DFT results

| formula | space group | system | method | remark | highest-frequency Γ mode without LO–TO splitting [cm^-1] | lab value |
|---|---|---|---|---|---|---|
| VSiGe | P3$_{2}$12 | - | PET-OMat-S (machine-learned potential) | without LO-TO splitting | 358 | - |
| Sr2AsI | R-3m | - | hybrid DFT (HSE06) | without LO-TO splitting | 152 | - |
| LiYTe2 | I41/amd | - | DFT (PBEsol) | without LO-TO splitting | 171 | - |
| CClN | Pmmn | - | PET-OMAD-S+D3(BJ) (machine-learned potential) | without LO-TO splitting | 2219 | highest zone-centre phonon = 2210 cm⁻¹ (polycrystal, 78 K, Raman) |
| Sn$_{2}$GePb$_{5}$ | Pm | (001) biaxial strain, ε = +1.5% | DFT (r2SCAN) | without LO-TO splitting | 168 | - |
| InNaK$_{2}$I$_{4}$ | P2/m | +1.5% strain along [010], no Poisson relaxation | DFT (PBEsol) | without LO-TO splitting | 129 | - |
| Pt$_{2}$YLa | Amm2 | (001) biaxial strain, ε = +1.6% | MACE-MPA-0 (machine-learned potential) | without LO-TO splitting | 133 | - |
| Sc5Al3N8 | P4mm | - | DFT (r2SCAN) | without LO-TO splitting | 798 | - |
| Al$_{3}$GaN$_{2}$P$_{2}$ | P3m1 | (0001) in-plane biaxial strain of +4.5%, no out-of-plane cell relaxation | DFT (r2SCAN) | without LO-TO splitting | 679 | - |
| Rh2CdZn3 | Cmmm | - | DFT (PBEsol) | without LO-TO splitting | 220 | - |
| Cd5S3SeTe | R3m | - | Stillinger-Weber (force field) | without LO-TO splitting | 367 | - |
| OsCeSi$_{3}$ | I4mm | - | DFT (r2SCAN) | without LO-TO splitting | 417 | - |
| InGa2AlN2P2 | Pm | - | PET-MAD-S 1.6 (machine-learned potential) | without LO-TO splitting | 521 | - |
| Ga$_{3}$AuSr | I4mm | - | hybrid DFT (HSE06) | without LO-TO splitting | 199 | - |
| InN | - | - | GFN1-xTB (tight binding) | without LO-TO splitting | 432 | InN (F-43m): highest zone-centre phonon = 457 cm⁻¹ (film, Raman scattering) |
| Ag$_{2}$Pd | P-3m1 | keeping the PdZn$_{2}$ lattice | DFT (PBEsol) | without LO-TO splitting | 267 | - |
| BiBa | P-6m2 | - | PET-OMAD-S (machine-learned potential) | without LO-TO splitting | 97 | - |
| LaAlSeS | Pm | +1.6% biaxial strain in the (001) plane | PET-OMAD-S (machine-learned potential) | without LO-TO splitting | 289 | - |
| Cd$_{2}$SSe | I-42d | - | PET-OMat-S (machine-learned potential) | without LO-TO splitting | 259 | - |
| ZnHg$_{3}$S$_{3}$Se | P3m1 | keeping the Cd$_{3}$ZnS$_{3}$Se lattice | MACE-MPA-0 (machine-learned potential) | without LO-TO splitting | 296 | - |
| LaAuGa2 | R-3m | - | DFT (r2SCAN) | without LO-TO splitting | 178 | - |
| NaLi2MoF6 | R-3 | -3% uniaxial strain along [0001] | LC-ωPBE | without LO-TO splitting | 539 | - |
| Sn$_{4}$O$_{5}$ | I4/m | - | DFT (PBEsol) | without LO-TO splitting | 376 | - |
| InK$_{2}$TlCl$_{4}$ | P2/m | - | DFT (PBEsol) | without LO-TO splitting | 151 | - |
| AlCu$_{2}$Ti | P4mm | - | DFT (PBEsol) | without LO-TO splitting | 312 | - |
| PbSe$_{2}$ | I4/mcm | - | SevenNet-l3i5 (machine-learned potential) | without LO-TO splitting | 228 | - |
| CdAlPSe | R3m | - | DFT (r2SCAN) | without LO-TO splitting | 403 | - |
| CdCN$_{2}$ | I-42d | - | DFT (r2SCAN) | without LO-TO splitting | 2076 | - |
| AlGa$_{7}$N$_{8}$ | R3m | - | DFT (PBEsol) | without LO-TO splitting | 783 | - |
| TiZr$_{3}$O$_{8}$ | P-43m | (001) biaxial strain, ε = +1.6% | DFT (r2SCAN) | without LO-TO splitting | 732 | - |
| NbTl$_{2}$RbSe$_{4}$ | I-42m | external pressure of 1 GPa | DFT (r2SCAN) | without LO-TO splitting | 315 | - |
| Ir$_{2}$HfSi$_{2}$ | I4/mmm | - | hybrid DFT (HSE06) | without LO-TO splitting | 593 | - |